DFT results

MgSn2As2 (space group Cmc21), -1% uniaxial strain along [100]; WC; calculated band-gap energy: 0.00 eV
In₄GaAs₄P (space group R3m); hybrid DFT (HSE06); calculated band-gap energy: 0.37 eV
La₄Pb₂O (space group I4/mmm); BEEF-vdW; calculated band-gap energy: 0.00 eV
Ta₅V₃ (space group P4/mmm); DFT-LDA; calculated band-gap energy: 0.00 eV
HfSnSe₂Te₂ (space group C2/m); DFT-LDA; calculated band-gap energy: 0.00 eV
TmZnSn (space group P6₃/mmc); hybrid DFT (HSE06); calculated band-gap energy: 0.00 eV
GeCl4 (space group I-42m), at 6 GPa; M11; calculated band-gap energy: 10.31 eV
CsPbInCl₆ (space group P312), +1.5% (0001) biaxial strain, out-of-plane dimension fixed; PBEsol+D3(BJ); calculated band-gap energy: 3.41 eV
Ag2HgZrS2Te2 (space group C2); GW (G₀W₀@r2SCAN); calculated band-gap energy: 1.20 eV
Ni5PbAs (space group P4/mmm), on the lattice of Ni5GeAs; DFT (r2SCAN); calculated band-gap energy: 0.00 eV
CaPdAg (space group Imma); hybrid DFT (HSE06); calculated band-gap energy: 0.00 eV
Fe7Sn (space group I4/mmm); DFT (r2SCAN); calculated band-gap energy: 0.00 eV
Sn₂SeTe, 2D slab; hybrid DFT (HSE06); calculated band-gap energy: 0.68 eV
Zr₃InN₂ (space group P6₃/mmc); TM; calculated band-gap energy: 0.00 eV
Mg₂In₂Se₃Te₂ (space group P3̄m1), using the Mg₂In₂S₃Te₂ cell parameters; rev-vdW-DF2; calculated band-gap energy: 0.79 eV
Ti5VRhNi (space group Pmm2); HISS; calculated band-gap energy: 0.00 eV
NbFe₆Ge₄Si₂ (space group P6/mmm); HSE12s; calculated band-gap energy: 0.00 eV
Pb₇S₂Se₂Te₃ (space group C2/m); DFT (r2SCAN); calculated band-gap energy: 0.74 eV
Ru₂Al₃ (space group I4/mmm), biaxially strained by -0.5% in the (001) plane; revTPSS; calculated band-gap energy: 0.00 eV
C4H8N2O4 (space group C2/m); HSE06+D3(BJ); calculated band-gap energy: 4.49 eV
Y₆WO₁₂ (space group R3̄), uniaxial strain ∥ [0001]: +2%; hybrid DFT (HSE06); calculated band-gap energy: 4.68 eV
Fe6CoSi (space group P4/mmm), +0.5% biaxial strain in the (110) plane; DFT (r2SCAN); calculated band-gap energy: 0.00 eV
MnNbO₃ (space group R3̄c), (0001)-layered antiferromagnetic order; DFT (PBEsol); calculated band-gap energy: 0.00 eV
PbHgSeTe (space group P4mm); DFT (PBEsol); calculated band-gap energy: 0.00 eV
ScTiRu (space group P-62m); BEEF-vdW; calculated band-gap energy: 0.00 eV
SnTaPt2Se8 (space group P2/m); DFT-LDA; calculated band-gap energy: 0.00 eV
KLiTlP (space group R3m); hybrid DFT (HSE06); calculated band-gap energy: 1.33 eV
LaSe₂ (lanthanum diselenide) (space group P4/nmm); AM05; calculated band-gap energy: 0.00 eV; vs experiment: LaSe2 (P21/c): band gap = 1.06 eV (film, optical transmission)
Lu₂GeBr₂ (space group P3̄m1); rev-vdW-DF2 (remark: doubtful: the gap is so narrow that the bands may be crossed or inverted); calculated band-gap energy: 0.02 eV
CoGaGe (space group Pnma), biaxially strained by -0.75% in the (001) plane; BEEF-vdW; calculated band-gap energy: 0.00 eV
AgInSn (space group C2/m), uniaxial strain ∥ [001]: +1%; hybrid DFT (HSE06) (remark: doubtful: it relaxed to a cell whose proportions differ from the given one's by over 8%); calculated band-gap energy: 0.00 eV
YH₃ (yttrium trihydride) (space group Pmmn); hybrid DFT (HSE06); calculated band-gap energy: 1.62 eV; vs experiment: YH3 (hexagonal, P-3c1): band gap = 2.6 eV